With PET-OMat-S (machine-learned potential), we obtain for ordered CoNiSi₀.₅Ge₁.₅ (P1, no. 1) (2/2 SL) an atomic volume of 13.1 Å³ per atom.
With MACE-MPA-0 (machine-learned potential), we obtain for Hf₂C (P4₂/mnm, no. 136) an atomic volume of 16.3 Å³ per atom.
Calculations on Li₂CuHgSb₂ (P3m1, no. 156) (2/2 SL) with PBE+D3(BJ) yield an atomic volume of 20.5 Å³ per atom.
With MACE-MPA-0 (machine-learned potential), we obtain for FeCo₂Ni (P4/mmm, no. 123) an atomic volume of 11.3 Å³ per atom.
Calculations on MgGeAs2 (I-42d) with GGA-PBEsol yield an atomic volume of 24.7 Å³ per atom.
Calculations on FeMnPdNi (Pmmm, no. 47) with GGA-PBEsol yield an atomic volume of 12.4 Å³ per atom.
Calculations on ordered ZrTa₀.₅Nb₀.₅N₂ (P2₁/m, no. 11) (2/2 SL) with r2SCAN meta-GGA yield an atomic volume of 11.3 Å³ per atom.
Calculations on Fe₂CoPt (Pmmm, no. 47) with SevenNet-l3i5 (machine-learned potential) yield an atomic volume of 12.4 Å³ per atom.
Calculations on NaLaTiSnO₆ (P4mm, no. 99) (1/1 SL) with GGA-PBEsol yield an atomic volume of 12.4 Å³ per atom.
Calculations on IrNiPtCu3 (P3m1) (1 + 1 superlattice) with SevenNet-0 (machine-learned potential) yield an atomic volume of 13.2 Å³ per atom.
With GGA-PBEsol, we obtain for HgZnSiSe4 (I-4) an atomic volume of 24.3 Å³ per atom.
With DFT-LDA, we obtain for Al2PAs (P-4m2) an atomic volume of 21.2 Å³ per atom.
When Si (Fd-3m) is measured, the volume is 20.02 Å³/atom (diffraction). Calculations on lonsdaleite silicon with GFN1-xTB (tight binding) yield an atomic volume of 22.0 Å³ per atom.
In the lab, NbC (Fm-3m) shows a volume of 11.16 Å³/atom (diffraction). With GGA-PBE, we obtain for niobium carbide (P6̄m2, no. 187) an atomic volume of 11.6 Å³ per atom.
Calculations on HfTiCN (P-6m2) (2 + 2 superlattice) with DFT-LDA yield an atomic volume of 10.6 Å³ per atom.
With SevenNet-l3i5 (machine-learned potential), we obtain for ordered Si₀.₅Ge₀.₅O₂ (F4̄3m, no. 216) an atomic volume of 19.1 Å³ per atom.